[r2SCAN] Fe4GaSb12 (space group Im-3): average volume per atom = 23.0 Å³ per atom
[r2SCAN] Rh3PtGe2 (space group Pmc21): average volume per atom = 14.2 Å³ per atom
[r2SCAN] Mg4NiSb (space group Immm): average volume per atom = 20.8 Å³ per atom
[r2SCAN] Ti2Rh9Cu (space group P4/mmm): average volume per atom = 13.7 Å³ per atom
[r2SCAN] Ba6PdPtAu2 (space group R3): average volume per atom = 41.8 Å³ per atom
[r2SCAN] LaNi2Si2N (space group I4/mmm): average volume per atom = 14.4 Å³ per atom
[r2SCAN+rVV10] Tl4Ta2S11 (space group P-1): average volume per atom = 25.4 Å³ per atom; vs measured: volume 25.74 Å³/atom (diffraction)
[r2SCAN] K2Ga2As2O (space group C2/m): average volume per atom = 22.7 Å³ per atom
[r2SCAN+rVV10] Sr2LaZn2As4 (space group C2/m): average volume per atom = 24.6 Å³ per atom
[r2SCAN] CaPdO3 (space group Imma): average volume per atom = 11.6 Å³ per atom
[r2SCAN] HfNiRhPd (space group Pmmm): average volume per atom = 14.6 Å³ per atom
[r2SCAN+rVV10] C10H6N4O5Zn (space group P-1): average volume per atom = 9.2 Å³ per atom
[r2SCAN+rVV10] Rb4TlSbCl12 (space group P4/mmm): average volume per atom = 28.4 Å³ per atom
[r2SCAN] Ni6GeSb (space group P4/mmm): average volume per atom = 11.8 Å³ per atom
[r2SCAN] Sr3Cu4As4 (space group P-3m1): average volume per atom = 21.6 Å³ per atom
[r2SCAN] Ni6CuSn (space group P-6m2): average volume per atom = 11.7 Å³ per atom
[r2SCAN] Y3Zn2Si4 (space group C2/m): average volume per atom = 19.1 Å³ per atom
[r2SCAN] Na2Cl3F6 (space group C2/c): average volume per atom = 17.6 Å³ per atom
[r2SCAN] Hf4NiP (space group P4/mcc): average volume per atom = 17.8 Å³ per atom
[r2SCAN] Ba2Au6ZnSi (space group Fm-3m): average volume per atom = 24.4 Å³ per atom
[r2SCAN] CaIr4Ge2 (space group P42/mnm): average volume per atom = 16.5 Å³ per atom
[r2SCAN+rVV10] SrGeAs2 (space group I-42d): average volume per atom = 26.3 Å³ per atom
[r2SCAN] Li3Au3Zn2 (space group Immm): average volume per atom = 14.8 Å³ per atom
[r2SCAN] Ce8MnS17 (space group C2/m): average volume per atom = 22.7 Å³ per atom
[r2SCAN+rVV10] Hg2CrTa2S6 (space group C2/m): average volume per atom = 22.9 Å³ per atom
[r2SCAN] NiCuAuZn (space group Pmmm): average volume per atom = 13.1 Å³ per atom
[r2SCAN] Y2Ni2Pt5Ga (space group P4/mbm): average volume per atom = 16.3 Å³ per atom
[r2SCAN] Li3PaGe2Se6 (space group C2/m): average volume per atom = 22.4 Å³ per atom
[r2SCAN] Ba4Mg6F19 (space group I23): average volume per atom = 14.6 Å³ per atom
[r2SCAN] Ti4GeN2S (space group P-6m2): average volume per atom = 12.5 Å³ per atom
[r2SCAN] Cu6AlSi (space group P4/mmm): average volume per atom = 11.8 Å³ per atom
[r2SCAN] Tm5Zr3Ni16As12 (space group P-62m): average volume per atom = 14.9 Å³ per atom